Task: estimate the DFT-r2SCAN result for rhombohedral Mg₂SeTe [No. 166].
Answer: computed energy gap 1.02 eV

Task: estimate the DFT-r2SCAN result for tetragonal hafnium titanate (HfTiO₄) [No. 109] (+3.6% axial strain in the [001] direction).
Answer: atomic volume 11.6 A^3/atom

Q: What does DFT-PBEsol give for triclinic Mg₂SnGeAsP₃ [No. 1]?
A: The speed of sound (longitudinal, polycrystalline) is 5.242 km/s, the shear sound speed (polycrystalline) is 2.749 km/s and the ΘD (elastic) is 317.4 K.

Task: estimate the DFT-HSE06 result for tetragonal Cu₂YGaSe₄ [No. 121].
Answer: computed direct gap Eg,dir 2.178 eV

Q: What does rVV10 give for rhombohedral In₄Se₃S [No. 160] (remark: without LO-TO splitting)?
A: The highest Γ-point phonon frequency is 246 cm^-1.

Q: What does DFT-PBEsol give for RbKS5 [Cm] (at 1.5 GPa)?
A: The lowest Γ-point phonon frequency excluding acoustic modes (imaginary reported as negative) is 53.90 cm^-1, the average ε∞ is 4.527 and the isotropically averaged refractive index n(λ → ∞) is 2.128.

Q: What does DFT (LDA) give for ZrTiSi4 [Amm2] (remark: doubtful: it includes the strain energy of another functional's geometry)?
A: The formation energy per atom is -0.70 eV/atom.

Task: estimate the PET-OMat-S (machine-learned potential) result for orthorhombic Ni₃S [No. 63] (+1.5% (001) biaxial strain).
Answer: energy relative to the unstrained structure 3.188 meV/atom and average of the two in-plane principal stresses (tension taken as positive) 2.895 GPa

Q: What does PET-OMat-S (machine-learned potential) give for TiCo2Ge [Fm-3m]?
A: The atomic volume is 12.4 A^3/atom.

Q: What does AM05 give for tetragonal dilithium peroxide (LiO) [No. 136] (-1.6% axial strain in the [100] direction)?
A: The atomic volume is 10.0 A^3/atom.
In the lab, unstrained LiO (P63/mmc) shows a volume of 8.37 Å³/atom (diffraction).

Task: estimate the DFT-r2SCAN result for rhombohedral ScAlN₂ [No. 166] (-2.4% [112̄0] uniaxial strain, lateral dimensions fixed).
Answer: mean nearest-neighbor separation 2.087 Å, minimum first-shell distance around Al 2.054 Å and maximum distance from Al to its first-shell neighbors 2.093 Å

Task: estimate the DFT-r2SCAN result for PtCd3 [Pmmm].
Answer: near-Fermi-level density of states (DOS, window half-width ≈ 0.2 eV) 0.286 states/eV per atom, average Fermi velocity 10.87 10⁵ m/s, unscreened plasma energy averaged over polarisation directions 7.612 eV and ⟨ρλ⟩ (orientational average) 10.68 10⁻¹⁶ Ω m²